Relaxed structures from a DFT study of Cd on Zr's site in PbZrO3 (Pbam)

They can include metastable forms and reference structures, such as a clean host or a free molecule. Learned potentials proposed many of the starting structures, and made any amorphous part.

A periodic cell (CdO48Pb16Zr15, charge -2), relaxed in r2SCAN with forces of up to 0.27 eV/Å left:
80
Lattice="-5.9157 0 8.2202 5.9157 0 8.2202 0 11.8259 0" pbc="T T T"
O -0.177 8.995 1.785
O 0.24 2.553 1.897
Cd 1.331 4.451 1.978
Zr -1.465 7.428 2.069
O -0.082 11.726 2.425
O -0.033 6.104 2.502
Pb 1.171 1.587 3.897
Pb -1.728 4.544 4.033
Pb 1.634 7.229 3.954
O -1.362 1.77 4.113
O -1.682 7.851 4.128
O 1.308 9.996 4.116
Pb -1.18 10.441 4.138
O 1.71 3.982 4.218
O -2.887 5.875 5.683
O 0.016 5.926 5.945
O 2.979 5.908 5.853
O -0.024 11.788 5.871
O -2.925 11.782 6.029
Zr 1.545 10.363 6.135
O 3.003 11.785 6.052
Zr -1.52 1.478 6.151
Zr 4.384 1.464 6.158
Zr 1.429 4.438 6.165
Zr -1.43 7.38 6.151
Zr -4.385 10.36 6.182
O -2.825 3.031 6.437
O -3.201 8.678 6.391
O -0.166 8.977 6.423
O 0.139 2.852 6.463
O 3.102 3.026 6.541
O 2.816 8.773 6.462
O -4.051 4.908 8.081
O -1.177 1.104 8.228
O 4.733 1.097 8.211
Pb -4.706 1.516 8.222
Pb 1.226 1.524 8.174
Pb -1.808 4.368 8.229
Pb 4.162 4.369 8.186
O 1.817 4.799 8.234
O -1.78 7.09 8.205
O 4.164 7.051 8.235
Pb -4.188 7.362 8.24
Pb 1.763 7.447 8.172
Pb -1.194 10.305 8.162
Pb 4.677 10.286 8.206
O -4.729 10.698 8.221
O 1.176 10.682 8.217
O 3.175 3.094 9.996
O 2.728 8.737 10.013
O -0.21 9.047 10.022
O 0.258 2.77 10.057
O -2.604 3.117 10.059
O -3.143 8.747 10.08
Zr -1.52 1.419 10.262
Zr 4.366 1.444 10.26
Zr 1.429 4.444 10.276
Zr -1.417 7.392 10.282
Zr -4.411 10.338 10.284
Zr 1.5 10.351 10.271
O 2.904 0.003 10.442
O -3.05 0.069 10.403
O 0.007 5.907 10.368
O 2.973 5.9 10.675
O -2.918 6.014 10.711
O -0.004 11.816 10.68
Pb -1.915 4.394 12.12
Pb 1.159 1.447 12.29
O -1.348 1.812 12.335
O 1.637 4.051 12.304
O -1.454 7.786 12.336
O 1.308 9.972 12.342
Pb 1.776 7.389 12.385
Pb -1.147 10.285 12.39
O 0.04 0.03 14.026
Zr 1.428 4.439 14.349
O 0.099 6.009 14.255
Zr -1.441 7.355 14.347
O -0.227 9.059 14.615
O 0.131 2.876 14.651

A periodic cell (CdO48Pb16Zr15), relaxed in r2SCAN with forces of up to 0.15 eV/Å left:
80
Lattice="-5.9157 0 8.2202 5.9157 0 8.2202 0 11.8259 0" pbc="T T T"
O -0.295 9.094 1.759
O 0.194 2.61 1.895
Cd 1.271 4.527 2.067
Zr -1.46 7.441 2.088
O 0.032 11.73 2.56
O 0.29 6.483 2.744
Pb 1.958 7.403 3.805
Pb 1.191 1.605 3.965
O -1.357 1.791 4.123
O -1.776 7.826 4.134
O 1.401 9.519 4.148
Pb -1.329 10.44 4.092
O 1.714 4.001 4.236
Pb -1.793 4.487 4.238
O 2.604 6.302 5.627
O -3.014 5.919 5.756
O -0.022 11.73 5.771
O -0.172 5.806 6.027
O -2.929 11.79 5.993
O 2.93 11.823 5.994
Zr -1.515 1.46 6.155
Zr 4.35 1.465 6.176
Zr 1.363 4.464 6.166
Zr -1.447 7.387 6.157
Zr 1.51 10.339 6.16
Zr -4.395 10.375 6.179
O -2.787 3.066 6.393
O -3.193 8.701 6.393
O 0.179 2.817 6.451
O 3.188 3.159 6.464
O -0.138 8.916 6.479
O 2.904 8.893 6.622
O -4.151 4.839 8.123
O -1.178 1.073 8.222
O 4.733 1.108 8.224
Pb -4.714 1.599 8.231
Pb 1.222 1.556 8.247
Pb -1.864 4.345 8.249
O 1.866 4.827 8.199
O 4.185 6.987 8.227
O -1.811 7.104 8.228
Pb -4.218 7.385 8.197
Pb 1.743 7.444 8.152
Pb -1.219 10.299 8.164
Pb 4.594 10.301 8.152
O -4.665 10.657 8.24
O 1.17 10.674 8.214
Pb 4.183 4.335 8.268
O 0.198 2.839 10.019
O 3.079 2.971 9.961
O 2.721 8.676 10.044
O -2.673 3.056 10.101
O -3.264 8.598 10.129
O -0.246 9.085 10.066
Zr -1.328 7.373 10.219
Zr -4.454 10.333 10.238
Zr -1.524 1.401 10.264
Zr 4.379 1.452 10.289
Zr 1.469 4.436 10.275
Zr 1.521 10.357 10.27
O 0.104 5.972 10.364
O 3.061 11.682 10.448
O -2.944 11.74 10.478
O 3.142 5.786 10.62
O 0.08 0.038 10.655
O -2.854 5.982 10.75
Pb -1.901 4.275 12.148
O -1.324 1.776 12.342
O 1.639 4.075 12.309
O -1.661 7.861 12.313
O 1.349 9.98 12.334
Pb -1.182 10.369 12.313
Pb 1.15 1.495 12.381
Pb 1.776 7.465 12.383
O 0.003 11.824 14.056
O -0.12 5.892 14.228
Zr 1.344 4.469 14.362
Zr -1.458 7.427 14.386
O 0.178 2.799 14.62
O -0.179 8.984 14.597

A periodic cell (CdO48Pb16Zr15, charge -1, atomic moments summing to 0.9 μB), relaxed in r2SCAN with forces of up to 0.20 eV/Å left:
80
Lattice="-5.9157 0 8.2202 5.9157 0 8.2202 0 11.8259 0" pbc="T T T"
O -0.285 9.086 1.796
O 0.199 2.59 1.897
Cd 1.303 4.468 2.029
Zr -1.478 7.44 2.066
O 0.168 6.322 2.51
O -0.002 11.756 2.499
Pb 1.807 7.316 3.866
Pb 1.158 1.605 3.96
O -1.364 1.787 4.125
O -1.708 7.829 4.131
O 1.313 9.811 4.124
Pb -1.227 10.421 4.084
O 1.706 3.996 4.233
Pb -1.78 4.506 4.183
O -2.959 5.905 5.724
O 2.81 6.08 5.793
O -0.049 11.747 5.829
O -2.974 0.001 6.022
O 2.932 0.009 6.036
O -0.087 5.863 5.984
Zr 1.517 10.36 6.148
Zr -1.522 1.46 6.162
Zr 4.359 1.462 6.173
Zr 1.394 4.452 6.173
Zr -1.445 7.39 6.164
Zr -4.394 10.356 6.179
O -2.783 3.073 6.404
O -3.171 8.714 6.39
O 0.17 2.817 6.458
O 3.161 3.11 6.51
O 2.861 8.845 6.532
O -0.133 8.928 6.467
O -4.099 4.874 8.109
Pb 1.747 7.438 8.131
O -1.18 1.091 8.231
O 4.737 1.101 8.223
Pb -4.717 1.54 8.244
Pb 1.221 1.555 8.224
O 1.832 4.798 8.229
O 4.164 7.024 8.235
O -1.803 7.1 8.227
Pb -4.216 7.362 8.221
Pb -1.21 10.31 8.153
Pb 4.639 10.296 8.158
O -4.716 10.687 8.231
O 1.162 10.682 8.223
Pb -1.833 4.362 8.259
Pb 4.162 4.35 8.254
O 0.203 2.833 10.036
O 3.102 3.01 9.972
O 2.677 8.681 10.043
O -2.65 3.078 10.087
O -3.249 8.642 10.132
O -0.272 9.099 10.065
Zr -1.515 1.415 10.274
Zr 4.369 1.447 10.285
Zr 1.446 4.447 10.287
Zr -1.379 7.384 10.259
Zr -4.433 10.344 10.261
Zr 1.507 10.362 10.268
O 0.067 5.961 10.387
O 3.016 11.718 10.448
O -2.965 11.786 10.438
O 0.053 0.032 10.68
O 3.071 5.831 10.655
O -2.867 5.973 10.728
Pb -1.914 4.337 12.157
O -1.344 1.798 12.348
O 1.651 4.054 12.316
O -1.558 7.817 12.331
O 1.317 9.967 12.338
Pb -1.162 10.332 12.313
Pb 1.147 1.461 12.385
Pb 1.792 7.421 12.354
O -0.004 11.823 14.042
O -0.025 5.928 14.247
Zr 1.389 4.455 14.367
Zr -1.441 7.391 14.358
O 0.178 2.811 14.627
O -0.184 9.005 14.629

A periodic cell (CdO48Pb16Zr15, charge -1, atomic moments summing to 0.9 μB), relaxed in r2SCAN with forces of up to 0.10 eV/Å left:
80
Lattice="-5.9157 0 8.2202 5.9157 0 8.2202 0 11.8259 0" pbc="T T T"
O -0.242 9.043 1.751
O 0.23 2.571 1.898
Cd 1.32 4.472 2.013
Zr -1.456 7.416 2.05
O -0.012 11.716 2.482
O 0.138 6.273 2.552
Pb 1.197 1.6 3.945
Pb 1.779 7.303 3.89
O -1.334 1.773 4.111
O -1.723 7.823 4.122
O 1.351 9.782 4.111
Pb -1.24 10.424 4.067
O 1.723 3.969 4.23
Pb -1.781 4.471 4.183
O -2.994 5.917 5.724
O 2.77 6.114 5.76
O -0.059 11.707 5.819
O -2.984 0.015 5.998
O 2.915 0.03 6.018
O -0.115 5.819 5.982
Zr -1.51 1.451 6.148
Zr -1.445 7.38 6.148
Zr 1.534 10.35 6.138
Zr 4.374 1.454 6.167
Zr 1.399 4.445 6.166
Zr -4.389 10.356 6.163
O -2.734 3.091 6.338
O 0.208 2.786 6.436
O -3.125 8.745 6.44
O 3.206 3.132 6.48
O -0.103 8.888 6.465
O 2.898 8.855 6.542
O -4.095 4.794 8.094
Pb 1.758 7.44 8.128
Pb -1.194 10.294 8.138
O -1.161 1.091 8.215
O 4.759 1.124 8.211
Pb 1.244 1.534 8.212
Pb -4.676 1.559 8.234
Pb -1.811 4.37 8.221
Pb 4.186 4.355 8.246
O 1.846 4.782 8.215
O -1.793 7.039 8.215
O 4.162 6.99 8.226
Pb -4.192 7.416 8.213
Pb 4.67 10.29 8.159
O -4.7 10.711 8.222
O 1.186 10.679 8.209
O 0.231 2.797 10.031
O 3.128 3.019 9.986
O 2.699 8.677 10.046
O -0.233 9.063 10.029
O -2.627 3.077 10.08
O -3.2 8.673 10.063
Zr -4.411 10.345 10.246
Zr -1.496 1.422 10.257
Zr 4.386 1.446 10.27
Zr 1.45 4.435 10.269
Zr -1.38 7.382 10.253
Zr 1.521 10.362 10.26
O 0.056 5.936 10.37
O 3.024 11.722 10.429
O -2.958 11.792 10.447
O 3.04 5.844 10.648
O -2.885 5.997 10.747
O 0.042 11.818 10.661
Pb -1.89 4.327 12.165
O -1.323 1.787 12.337
O 1.648 4.042 12.299
Pb 1.792 7.43 12.276
O -1.542 7.827 12.324
O 1.338 9.955 12.33
Pb -1.174 10.362 12.28
Pb 1.174 1.515 12.405
O -0.036 11.768 14.031
O -0.093 5.855 14.25
Zr -1.435 7.401 14.346
Zr 1.383 4.468 14.351
O 0.237 2.758 14.567
O -0.128 8.948 14.675

A periodic cell (CdO96Pb32Zr31, charge -2), relaxed in r2SCAN:
160
Lattice="0 11.8259 -8.2202 0 -11.8259 -8.2202 -11.8314 0 -8.2202" pbc="T T T"
O -8.937 0.048 -22.505
Pb -10.644 1.619 -20.75
O -10.501 -1.83 -20.562
O -10.134 3.974 -20.457
O -5.893 0.002 -18.879
O -11.801 -5.891 -18.715
O -8.819 -0.055 -18.6
Zr -10.29 -1.46 -18.516
Zr -7.455 1.471 -18.508
Zr -10.402 4.445 -18.493
O -9.089 -3.137 -18.296
O -6.122 -2.797 -18.288
O -5.73 2.821 -18.257
O -11.661 -8.972 -18.241
O -11.681 2.849 -18.189
O -8.714 3.043 -18.15
O -9.953 -6.923 -16.596
O -7.691 -4.744 -16.465
Pb -10.073 -4.43 -16.456
Pb -7.141 -1.527 -16.472
O -4.726 -1.13 -16.458
O -1.198 1.119 -16.465
Pb -10.602 1.527 -16.462
Pb -4.697 1.515 -16.465
Pb -7.643 4.387 -16.457
Pb -10.06 7.454 -16.469
Pb -10.605 -10.314 -16.439
Pb -7.694 -7.436 -16.433
O -10.645 -1.164 -16.445
O -7.059 1.107 -16.448
O -10.029 4.817 -16.437
O -7.684 7.051 -16.447
O -6.097 -2.795 -14.679
O -11.629 2.827 -14.674
O -5.708 2.814 -14.657
O -8.667 3.088 -14.674
O -2.744 3.101 -14.657
O -9.05 8.739 -14.651
O -11.584 -9.287 -14.556
O -8.533 -8.717 -14.631
O -9.043 -3.076 -14.611
O -3.141 -3.104 -14.638
Cd -10.501 -7.369 -14.478
Zr -4.484 -7.388 -14.409
Zr -7.323 -4.438 -14.375
Zr -10.288 -1.477 -14.394
Zr -4.394 -1.481 -14.396
Zr -1.553 1.448 -14.401
Zr -7.438 1.459 -14.399
Zr -10.396 4.447 -14.402
Zr -4.48 4.441 -14.386
Zr -7.327 7.381 -14.407
Zr -10.308 10.353 -14.39
O -5.886 -5.907 -14.299
O -8.88 0.017 -14.252
O -5.901 5.912 -14.264
O -2.997 -0.008 -14.225
O -0.109 -0.148 -14.058
O -2.952 -5.925 -14.021
O -11.805 0.041 -14.014
O -5.914 -0.007 -14.01
O -8.855 5.915 -14.006
O -2.949 5.914 -13.992
O -8.829 -5.811 -13.935
Pb -7.824 -7.438 -12.513
Pb -10.216 -4.602 -12.479
Pb -4.767 -10.346 -12.371
Pb -1.789 -7.367 -12.357
Pb -10.644 1.433 -12.352
O -7.237 1.827 -12.353
O -10.162 4.046 -12.37
O -4.293 4.062 -12.354
Pb -7.699 4.45 -12.355
Pb -1.713 4.549 -12.395
O -7.503 7.782 -12.356
O -7.27 -10.041 -12.337
O -4.267 -7.739 -12.34
Pb -4.122 -4.449 -12.332
O -1.627 -4.086 -12.349
O -7.339 -4.027 -12.336
O -4.606 -1.872 -12.339
O -10.515 -1.804 -12.339
Pb -7.089 -1.487 -12.346
Pb -1.161 -1.419 -12.31
Pb -4.746 1.455 -12.331
O -1.324 1.788 -12.339
Pb -10.02 7.387 -12.335
Pb -4.133 7.395 -12.327
O -4.584 9.973 -12.341
Pb -7.062 10.353 -12.292
O -8.832 5.914 -10.761
O -8.885 -5.888 -10.653
O -2.929 -5.934 -10.651
O -11.81 0.03 -10.66
O -5.914 -0.016 -10.683
O -2.921 5.885 -10.706
O -0.039 -0.058 -10.585
O -8.865 0 -10.452
O -0.01 5.916 -10.508
O -5.857 -5.869 -10.367
O -2.976 0.013 -10.438
O -5.877 5.931 -10.444
Zr -4.5 -7.379 -10.298
Zr -7.359 -4.466 -10.335
Zr -1.408 -4.446 -10.296
Zr -10.286 -1.479 -10.302
Zr -4.385 -1.472 -10.287
Zr -7.447 1.466 -10.299
Zr -1.511 1.471 -10.302
Zr -10.402 4.44 -10.317
Zr -4.47 4.433 -10.313
Zr -7.33 7.369 -10.3
Zr -1.43 7.402 -10.286
Zr -4.368 10.367 -10.288
O -3.147 -3.105 -10.053
O -5.699 2.797 -10.086
O -8.673 3.086 -10.069
O -2.763 -8.732 -10.02
O -8.986 -3.022 -9.977
O -6.082 -2.827 -9.976
O -0.175 -2.841 -10.037
O -2.784 3.066 -10.006
O -3.174 8.71 -10.022
O -0.18 9.01 -10.037
Pb -1.76 -7.446 -8.265
Pb -4.21 -4.398 -8.274
Pb -7.15 -1.577 -8.268
Pb -1.194 -1.487 -8.281
O -7.061 1.142 -8.25
Pb -4.663 1.521 -8.269
Pb -1.729 4.363 -8.251
O -4.103 -7.051 -8.23
O -1.754 -4.784 -8.232
O -10.656 -1.116 -8.236
O -4.716 -1.097 -8.236
O -1.193 1.117 -8.22
O -4.13 4.771 -8.243
O -1.783 7.035 -8.239
Pb -4.18 7.421 -8.209
Pb -1.188 10.31 -8.19
O -6.094 -2.826 -6.463
O -0.138 8.932 -6.472
O -3.2 -3.096 -6.44
O -0.235 -2.738 -6.37
O -5.644 2.754 -6.367
O -2.734 3.111 -6.425
Zr -1.462 -4.386 -6.183
Zr -4.392 -1.459 -6.187
Zr -7.429 1.434 -6.201
Zr -1.522 1.469 -6.176
Zr -1.415 7.368 -6.174
O -2.957 0.007 -6.008
O -0.004 5.889 -6.006
O -0.037 -5.712 -5.753
O -5.916 -0.025 -5.772
O -1.706 -3.996 -4.099
Pb -1.155 -1.455 -4.145
O -1.318 1.856 -4.123
O -2.942 -0.006 -2.238
Zr -1.521 1.463 -2.077

A periodic cell (CdO96Pb32Zr31), relaxed in r2SCAN:
160
Lattice="0 11.8259 -8.2202 0 -11.8259 -8.2202 -11.8314 0 -8.2202" pbc="T T T"
O -8.899 0.011 -22.501
Pb -10.652 1.633 -20.755
O -10.489 -1.843 -20.569
O -10.152 3.957 -20.457
O -5.911 -0.012 -18.86
O -8.836 -0.03 -18.598
Zr -10.424 -7.393 -18.525
Zr -10.292 -1.46 -18.532
Zr -7.461 1.488 -18.495
Zr -10.45 4.467 -18.51
O -9.073 -3.124 -18.306
O -6.128 -2.806 -18.317
O -11.66 2.832 -18.212
O -5.717 2.791 -18.235
O -8.66 3.143 -18.225
O -10.018 -6.963 -16.551
O -7.687 -4.731 -16.458
Pb -10.102 -4.429 -16.515
Pb -7.138 -1.489 -16.507
O -1.168 1.091 -16.471
Pb -10.604 1.552 -16.488
O -10.017 4.791 -16.467
O -7.718 6.957 -16.484
Pb -10.103 7.45 -16.465
Pb -10.61 -10.277 -16.385
Pb -7.751 -7.477 -16.417
O -10.595 -1.196 -16.426
O -4.745 -1.167 -16.449
O -7.105 1.1 -16.433
Pb -4.697 1.544 -16.41
Pb -7.609 4.36 -16.397
O -11.627 2.798 -14.678
O -2.822 3.011 -14.714
O -9.034 8.732 -14.687
O -8.548 -8.734 -14.573
O -9.156 -3.199 -14.559
O -3.167 -3.136 -14.615
O -6.137 -2.774 -14.618
O -5.747 2.833 -14.645
O -8.701 3.048 -14.65
O -11.626 -9.216 -14.549
Cd -10.565 -7.281 -14.406
Zr -7.247 -4.456 -14.45
Zr -10.355 -1.484 -14.431
Zr -4.39 -1.478 -14.379
Zr -7.459 1.437 -14.381
Zr -1.557 1.443 -14.399
Zr -10.398 4.433 -14.411
Zr -4.468 4.434 -14.372
Zr -7.333 7.361 -14.424
Zr -10.29 10.345 -14.391
O -5.872 -5.915 -14.273
O -5.865 5.927 -14.289
O -8.857 -0.078 -14.161
O -2.951 -0.06 -14.24
O -0.079 -0.137 -14.083
O -2.949 -5.953 -13.992
O -5.899 0.006 -14.013
O -2.832 5.84 -14.034
O -8.85 5.889 -14.027
O -8.792 -5.833 -13.925
O -11.749 -0.015 -13.874
O -11.557 -5.339 -13.693
Pb -9.869 -4.419 -12.646
Pb -7.823 -7.538 -12.527
Pb -4.08 -4.439 -12.362
O -7.555 -3.983 -12.352
Pb -7.129 -1.435 -12.389
Pb -1.157 -1.426 -12.356
O -10.184 4.085 -12.365
Pb -10.034 7.356 -12.351
O -7.517 7.744 -12.375
Pb -4.751 -10.347 -12.327
O -7.252 -10.046 -12.326
O -4.287 -7.758 -12.316
Pb -1.797 -7.387 -12.298
O -1.651 -4.101 -12.331
O -10.422 -2.319 -12.299
O -4.572 -1.861 -12.329
Pb -10.613 1.449 -12.29
Pb -4.76 1.471 -12.287
O -7.243 1.808 -12.337
O -1.331 1.753 -12.335
O -4.278 4.063 -12.339
Pb -7.73 4.438 -12.328
Pb -4.158 7.409 -12.323
O -4.574 9.948 -12.335
Pb -7.059 10.342 -12.28
Pb -1.789 4.471 -12.206
O -9.225 -5.561 -10.846
O -11.81 -0.067 -10.765
O -8.877 5.922 -10.72
O -3.002 5.9 -10.667
O -2.983 -5.917 -10.604
O -0.046 -0.078 -10.572
O -5.946 -0.047 -10.642
O -0.021 -5.94 -10.485
O -8.921 -0.014 -10.535
O -6.019 -5.959 -10.397
O -3.005 0.035 -10.422
O -0.187 5.789 -10.403
O -5.936 5.894 -10.44
Zr -4.549 -7.366 -10.291
Zr -1.416 -4.452 -10.264
Zr -7.363 -4.413 -10.297
Zr -10.326 -1.522 -10.259
Zr -4.386 -1.477 -10.289
Zr -7.481 1.431 -10.296
Zr -1.514 1.441 -10.29
Zr -4.52 4.438 -10.277
Zr -7.347 7.372 -10.314
Zr -1.451 7.399 -10.274
Zr -4.378 10.362 -10.274
O -5.698 2.757 -10.101
O -8.679 3.084 -10.063
O -2.735 3.107 -10.081
O -2.76 -8.758 -10.026
O -3.105 -3.077 -10.002
O -6.055 -2.893 -9.982
O -0.138 -2.88 -10.028
O -11.633 2.791 -10.044
O -3.178 8.712 -9.98
O -0.141 8.924 -9.936
O -8.917 -2.943 -9.838
Pb -1.806 -7.475 -8.252
Pb -7.171 -1.577 -8.261
Pb -1.255 -1.528 -8.326
Pb -4.69 1.514 -8.273
Pb -1.719 4.397 -8.269
O -4.129 -7.064 -8.233
O -1.68 -4.778 -8.179
Pb -4.178 -4.405 -8.235
O -10.65 -1.119 -8.24
O -4.689 -1.117 -8.227
O -1.169 1.094 -8.206
O -7.088 1.153 -8.244
O -4.138 4.715 -8.23
O -1.825 7.002 -8.213
Pb -4.17 7.418 -8.214
Pb -1.206 10.3 -8.142
O -6.085 -2.854 -6.487
O -3.182 -3.13 -6.399
O -0.319 -2.668 -6.4
O -5.666 2.756 -6.364
O -2.756 3.052 -6.389
O -0.152 8.929 -6.44
Zr -4.394 -1.469 -6.193
Zr -7.415 1.415 -6.188
Zr -1.503 1.479 -6.164
Zr -4.467 4.403 -6.171
Zr -1.418 7.344 -6.164
Zr -1.451 -4.37 -6.117
O -2.866 -0.084 -5.96
O -0.002 5.88 -6.021
O -5.886 -0.032 -5.773
Pb -1.343 -1.39 -4.18
O -1.783 -3.989 -4.063
O -1.315 1.846 -4.113
O -2.923 -0.037 -2.274
Zr -1.514 1.452 -2.07

A periodic cell (CdO96Pb32Zr31, charge -1, atomic moments summing to 0.9 μB), relaxed in r2SCAN:
160
Lattice="0 11.8259 -8.2202 0 -11.8259 -8.2202 -11.8314 0 -8.2202" pbc="T T T"
O -8.927 0.039 -22.489
Pb -10.648 1.616 -20.739
O -10.5 -1.831 -20.553
O -10.138 3.954 -20.441
O -5.91 -0.003 -18.858
O -11.824 -5.905 -18.697
O -8.833 -0.035 -18.585
Zr -10.413 -7.382 -18.514
Zr -10.291 -1.46 -18.51
Zr -7.46 1.482 -18.486
Zr -10.423 4.452 -18.488
O -9.082 -3.125 -18.296
O -6.127 -2.796 -18.286
O -11.649 -8.994 -18.236
O -11.676 2.847 -18.179
O -5.718 2.807 -18.237
O -8.685 3.099 -18.163
O -9.983 -6.931 -16.557
Pb -10.093 -4.432 -16.454
Pb -7.137 -1.503 -16.482
O -1.182 1.11 -16.456
Pb -10.608 1.544 -16.457
Pb -10.072 7.448 -16.46
Pb -10.609 -10.297 -16.399
Pb -7.72 -7.448 -16.41
O -7.699 -4.726 -16.44
O -10.631 -1.177 -16.426
O -4.74 -1.142 -16.441
O -7.082 1.107 -16.425
Pb -4.698 1.527 -16.424
Pb -7.627 4.375 -16.403
O -10.022 4.811 -16.436
O -7.695 7.014 -16.449
O -11.631 2.824 -14.664
O -8.688 3.067 -14.65
O -2.792 3.053 -14.683
O -9.045 8.737 -14.651
O -8.539 -8.713 -14.593
O -3.158 -3.116 -14.617
O -6.13 -2.769 -14.637
O -5.734 2.836 -14.636
O -11.604 -9.256 -14.537
O -9.119 -3.142 -14.541
Zr -4.482 -7.399 -14.385
Cd -10.529 -7.337 -14.427
Zr -7.291 -4.434 -14.383
Zr -10.322 -1.474 -14.404
Zr -4.395 -1.477 -14.374
Zr -1.558 1.448 -14.388
Zr -7.447 1.451 -14.374
Zr -10.396 4.448 -14.393
Zr -4.474 4.444 -14.366
Zr -7.328 7.376 -14.402
Zr -10.303 10.349 -14.376
O -5.888 -5.906 -14.275
O -5.875 5.93 -14.257
O -8.867 -0.031 -14.189
O -2.98 -0.029 -14.217
O -0.099 -0.141 -14.054
O -2.953 -5.935 -13.999
O -5.902 0.01 -13.995
O -8.847 5.903 -14.001
O -2.885 5.88 -13.999
O -8.811 -5.819 -13.9
O -11.693 -5.512 -13.882
O -11.773 0.03 -13.928
Pb -7.82 -7.477 -12.494
Pb -10.066 -4.513 -12.537
Pb -7.11 -1.462 -12.357
O -10.174 4.07 -12.352
Pb -4.767 -10.343 -12.333
O -7.267 -10.04 -12.317
O -4.273 -7.745 -12.316
Pb -1.788 -7.367 -12.319
Pb -4.098 -4.442 -12.332
O -1.643 -4.091 -12.331
O -7.416 -3.996 -12.326
O -10.522 -2.018 -12.315
O -4.597 -1.862 -12.321
Pb -1.163 -1.421 -12.314
Pb -10.629 1.463 -12.309
Pb -4.754 1.459 -12.295
O -7.247 1.825 -12.332
O -1.336 1.78 -12.324
O -4.267 4.07 -12.332
Pb -7.714 4.454 -12.328
Pb -1.774 4.507 -12.273
Pb -10.026 7.379 -12.324
Pb -4.143 7.41 -12.304
O -7.507 7.765 -12.348
O -4.586 9.966 -12.325
Pb -7.064 10.346 -12.275
O -9.003 -5.761 -10.726
O -11.808 -0.004 -10.701
O -5.929 -0.022 -10.654
O -8.85 5.92 -10.727
O -2.953 5.897 -10.67
O -2.955 -5.92 -10.619
O -0.044 -0.06 -10.57
O -8.894 -0.001 -10.484
O -0.066 5.885 -10.466
O -5.923 -5.906 -10.365
O -2.993 0.03 -10.417
O -5.9 5.925 -10.425
Zr -1.518 -10.369 -10.282
Zr -4.516 -7.373 -10.28
Zr -7.351 -4.436 -10.311
Zr -1.413 -4.443 -10.27
Zr -10.305 -1.49 -10.264
Zr -4.388 -1.469 -10.273
Zr -7.463 1.456 -10.284
Zr -1.515 1.459 -10.283
Zr -4.498 4.439 -10.278
Zr -7.342 7.377 -10.286
Zr -1.431 7.404 -10.267
Zr -4.374 10.371 -10.27
O -5.702 2.787 -10.081
O -8.678 3.091 -10.05
O -2.759 -8.738 -10.003
O -3.133 -3.089 -10.02
O -6.069 -2.847 -9.953
O -0.166 -2.847 -10.03
O -2.755 3.099 -10.034
O -3.182 8.713 -10
O -0.17 8.986 -9.971
O -8.961 -2.987 -9.913
Pb -4.209 -4.395 -8.252
Pb -1.231 -1.499 -8.29
Pb -4.676 1.518 -8.251
Pb -1.785 -7.463 -8.244
O -4.115 -7.046 -8.216
O -1.725 -4.77 -8.197
Pb -7.161 -1.572 -8.249
O -10.656 -1.11 -8.223
O -4.71 -1.091 -8.217
O -1.181 1.109 -8.198
O -7.073 1.152 -8.233
Pb -1.727 4.377 -8.233
O -4.136 4.747 -8.223
O -1.803 7.027 -8.217
Pb -4.173 7.422 -8.204
Pb -1.201 10.31 -8.152
O -6.098 -2.828 -6.462
O -3.208 -3.112 -6.41
O -0.299 -2.68 -6.369
O -5.655 2.758 -6.35
O -2.742 3.09 -6.4
O -0.147 8.936 -6.448
Zr -4.397 -1.456 -6.175
Zr -7.428 1.432 -6.181
Zr -1.515 1.474 -6.152
Zr -1.418 7.362 -6.159
Zr -1.472 -4.37 -6.148
O -2.919 -0.026 -5.985
O -0.006 5.888 -5.999
O -5.907 -0.021 -5.759
O -1.732 -3.987 -4.071
Pb -1.214 -1.448 -4.15
O -1.322 1.865 -4.104
O -2.947 -0.003 -2.227

A periodic cell (CdO48Pb16Zr15), relaxed in r2SCAN with forces of up to 0.11 eV/Å left:
80
Lattice="-5.9157 0 8.2202 5.9157 0 8.2202 0 11.8259 0" pbc="T T T"
O -0.003 8.869 1.62
O 0.295 2.426 1.925
Cd 1.293 4.447 1.951
Zr -1.466 7.482 2.041
O -0.124 6.073 2.61
O -0.405 11.436 2.632
Pb 1.264 1.636 3.943
Pb -1.679 4.532 3.941
Pb 1.571 7.179 4.014
O -1.373 1.83 4.087
O -1.565 8.314 4.084
O 1.296 9.955 4.136
O 1.711 4.026 4.197
Pb -0.984 10.383 4.455
O -2.813 5.929 5.578
O 0.085 0.014 5.743
O -2.605 11.443 5.675
O 3.025 5.887 5.849
O 0.077 6.026 5.914
Zr -1.479 1.526 6.101
O 3.102 11.747 6.061
Zr 1.434 4.448 6.165
Zr -1.465 7.391 6.175
Zr -4.381 10.341 6.16
Zr 1.654 10.372 6.192
O -0.282 9.152 6.32
O 0.108 2.861 6.39
O -2.872 2.969 6.393
O -3.282 8.595 6.352
O 2.821 8.738 6.449
O 3.073 2.994 6.534
Pb 4.172 4.353 8.142
O -4.02 4.905 8.052
O -1.241 1.105 8.177
O 4.769 1.087 8.237
Pb -4.668 1.515 8.212
Pb 1.249 1.5 8.216
Pb -1.782 4.365 8.237
O 1.811 4.804 8.22
O 4.219 7.048 8.233
O -1.721 7.13 8.166
Pb -4.231 7.341 8.246
Pb 1.775 7.422 8.223
Pb 4.693 10.283 8.21
O 1.176 10.714 8.183
O -4.653 10.768 8.21
Pb -1.218 10.295 8.265
O -0.083 8.95 9.928
O 2.86 8.872 9.892
O 3.218 3.131 10.007
O -2.596 3.161 10.044
O 0.285 2.725 10.072
O -2.999 8.884 10.072
Zr -1.576 1.399 10.234
Zr 4.334 1.425 10.286
Zr 1.435 4.463 10.261
O -0.048 5.847 10.34
Zr -1.411 7.396 10.288
Zr -4.401 10.281 10.28
Zr 1.505 10.341 10.266
O -3.217 0.175 10.394
O 2.701 0.177 10.369
O -0.13 11.736 10.595
O 2.937 6.002 10.661
O -2.965 6.065 10.656
Pb 1.179 1.481 12.122
Pb -1.887 4.39 12.072
O -1.39 1.781 12.311
O 1.625 4.075 12.277
O -1.357 7.779 12.327
O 1.268 9.978 12.309
Pb -1.154 10.303 12.416
Pb 1.592 7.374 12.468
O 0.147 0.085 14.043
O 0.207 6.095 14.228
Zr 1.446 4.415 14.31
Zr -1.471 1.491 14.368
Zr -1.434 7.347 14.351
O -0.207 9.09 14.592
O 0.073 2.973 14.664
